First-principles data

[r2SCAN] tetragonal BFe6Ga2 in No. 123: density = 7.63 g/cm³, cohesive energy = 4.45 eV/atom, states at Fermi level = 0.606 per eV per atom
[r2SCAN] orthorhombic GaTe2Y3 in No. 71: net moment = 0.00 μB/atom
[r2SCAN's bands fitted to HSE06's (with spin-orbit coupling)] KCaBiCl6 in P-31c: band gap of the bands used, in HSE06 with spin-orbit coupling = 4.04 eV
[r2SCAN+DMFT at 600 K with J = 0.3 eV and a fixed double counting] orthorhombic Co5Fe3 in No. 65, j: 0.3, double counting: fixed, bands: r2scan, kelvin: 600: resistivity's change with a tenth of the assumed scattering rate = 60 %
[HSE06+D3] alpha-La2S3: calculated least direct gap = 1.61 eV, density = 5.20 g/cm³, energy above competing phases = -100 meV/atom; vs observed: density 4.93 g/cm³ (type A); La2S3 (γ, Th3P4-defect structure, I-43d): optical gap 2.9 eV
[r2SCAN] rhombohedral Co3Se8 in No. 148: shear modulus = 54 GPa, Young's modulus = 133 GPa
[Boltzmann equation in r2SCAN] tetragonal BeP4Si2Zn in No. 82: share of the lattice thermal conductivity that is tunnelling between modes at 300 K by the Boltzmann equation in r2SCAN = 0.17 %, ratio of the best direction's lattice thermal conductivity to the worst's at 300 K by the Boltzmann equation in r2SCAN = 1.08, lattice thermal conductivity in its worst direction at 300 K by the Boltzmann equation in r2SCAN = 37.65 W/(m K), mean width of the phonons, as a share of their frequency, at 300 K by the Boltzmann equation in r2SCAN = 0.37 %, mean lattice thermal conductivity at 300 K by the Boltzmann equation in r2SCAN = 39.59 W/(m K)
[r2SCAN] delafossite CuLaO2: volume = 18.1 Å³/atom; vs observed: volume 18.10 Å³/atom (diffraction)